Computed values

Q: What does r²SCAN give for manganese phosphide [Pnma]?
A: The density of states within about 0.2 eV of the Fermi level is 0.433 states/eV per atom, the spin polarisation near the Fermi level is -52.43 % and the largest spin moment on one atom is 1.618 μB.
In the lab, MnP (Pnma) shows an ordered moment of 1.3 μB (for Mn).